Computed values

Compound & Space group & Case & experiment & Functional & Remark & Highest zone-center phonon frequency [cm⁻¹] \\
\hline
H$_4$MgZnO$_4$ & C2/m & ε_[010] = -0.75%, uniaxial & - & PBE+D3(BJ) & without LO-TO splitting & 3709 \\
B$_2$NP & Cmm2 & - & - & PBE+D3(BJ) & without LO-TO splitting & 1241 \\
Al$_5$NP$_2$As$_2$ & R3m & - & - & PET-OMAD-S (machine-learned potential) & without LO-TO splitting & 683 \\
In$_4$AsN$_3$ & P$\bar{4}$3m & - & - & PBE & without LO-TO splitting & 445 \\
Ga$_3$AlLi$_4$O$_8$ & P$\bar{3}$m1 & - & - & MACE-MPA-0 (machine-learned potential) & without LO-TO splitting & 884 \\
MgAl2O4 & Imma & +2.4% biaxial strain in the (010) plane, other dimensions held & unstrained MgAl2O4 (cubic spinel, Fd-3m): highest zone-centre phonon 768 cm⁻¹ (single crystal, confocal Raman) & PBE & without LO-TO splitting & 697 \\
Ga$_4$TeSe$_2$S & P3m1 & - & - & PBE+D3(BJ) & without LO-TO splitting & 309 \\
Ta$_2$VTi$_2$C$_5$ & R$\bar{3}$m & - & - & PET-OMAD-S (machine-learned potential) & without LO-TO splitting & 707 \\